Computed values

Crystal	Space group	System	Theory	Remark	Result	observed
NiPt	P-6m2	-	DFT-PBEsol	-	D(E) averaged from about 0.2 eV below to about 0.2 eV above E_F 1.694 states/eV per atom; electron spin polarization in an energy window around E_F -74.56 %; largest local spin magnetic moment μ_spin 0.801 μB	Ni0.5Pt0.5 (alloy, Fm-3m): ordered moment = 0.28 μB (for Ni, magnetic diffuse neutron scattering)
(0001) hexagonal GaCo3 surface	P6_3/mmc, No. 194	thickness t = 4.0 Å	DFT-PBEsol	-	D(E) averaged from about 0.2 eV below to about 0.2 eV above E_F 1.258 states/eV per atom; electron spin polarization in an energy window around E_F -70.40 %; largest local spin magnetic moment μ_spin 1.561 μB	-
(100) orthorhombic ruthenium diboride surface	-	thickness t = 8.6 Å	DFT-r2SCAN	-	D(E) averaged from about 0.2 eV below to about 0.2 eV above E_F 0.266 states/eV per atom	-
(111) bcc indium metal surface	-	thickness t = 18.7 Å	DFT-PBEsol	doubtful	D(E) averaged from about 0.2 eV below to about 0.2 eV above E_F 0.373 states/eV per atom	-
(11-20) hexagonal CuCo surface	P-6m2, No. 187	thickness t = 4.9 Å	DFT (LDA)	-	D(E) averaged from about 0.2 eV below to about 0.2 eV above E_F 1.175 states/eV per atom; electron spin polarization in an energy window around E_F -66.78 %; largest local spin magnetic moment μ_spin 1.724 μB	-
Ni2TlS2	-	(101) film, about 7 Å thick, with O for the outermost S	DFT-PBEsol	-	D(E) averaged from about 0.2 eV below to about 0.2 eV above E_F 0.936 states/eV per atom; electron spin polarization in an energy window around E_F -32.67 %; largest local spin magnetic moment μ_spin 0.276 μB	-
WPb2	P6222	(0001) surface, 12.7 Å film	DFT-r2SCAN	-	D(E) averaged from about 0.2 eV below to about 0.2 eV above E_F 0.665 states/eV per atom	-
(010) orthorhombic ordered ThSi0.5Ge0.5 surface	Pmc2_1, No. 26	thickness t = 11.7 Å	DFT-PBEsol	-	D(E) averaged from about 0.2 eV below to about 0.2 eV above E_F 0.906 states/eV per atom	-
NiSi (nickel monosilicide)	-	slab cut parallel to the (001) plane, ~11 Å thick, outermost Ni replaced by Pt	DFT-PBEsol	-	D(E) averaged from about 0.2 eV below to about 0.2 eV above E_F 0.325 states/eV per atom	-
monoclinic TaHfSe4	P2/m, No. 10	two-dimensional crystal, 2 layers thick	PBE+D3(BJ)	-	D(E) averaged from about 0.2 eV below to about 0.2 eV above E_F 0.369 states/eV per atom	-
rhombohedral PtTe	R-3m, No. 166	-	DFT (LDA)	-	D(E) averaged from about 0.2 eV below to about 0.2 eV above E_F 0.487 states/eV per atom; Fermi velocity averaged over the Fermi surface 8.148 10⁵ m/s	-
Ag (metallic silver)	-	(001) face, thickness t = 6.2 Å	DFT-PBE	-	D(E) averaged from about 0.2 eV below to about 0.2 eV above E_F 0.366 states/eV per atom	-